{"compound": "trigonal Pb3SeTe2", "space_group": "P-3m1", "method": "PET-OMAD-S (machine-learned potential)", "energy of formation [eV/atom]": -0.42}
{"compound": "rhombohedral Be2Zn3S5", "space_group": "R3m", "system": "under uniaxial strain of +2.4% in the [0001] direction, other dimensions fixed", "method": "DFT (PBEsol)", "calculated smallest direct gap [eV]": 2.504}
{"compound": "tetragonal CuInTe2", "space_group": "I-42d", "system": "(001)-plane biaxial strain: +2%", "expt.": "unstrained CuInTe2 (I-42d): volume = 29.33 Å³/atom (diffraction)", "method": "r2SCAN meta-GGA", "volume [Å³/atom]": 30.8}
{"compound": "hexagonal MgNi2Te3", "space_group": "P6322", "system": "(0001)-plane biaxial strain: -1.6%", "method": "HISS", "density of states within about 0.4 eV of the Fermi level [states/eV per atom]": 0.391, "energy relative to the unstrained cell [meV/atom]": 3.899, "mean in-plane stress, positive in tension [GPa]": -1.839}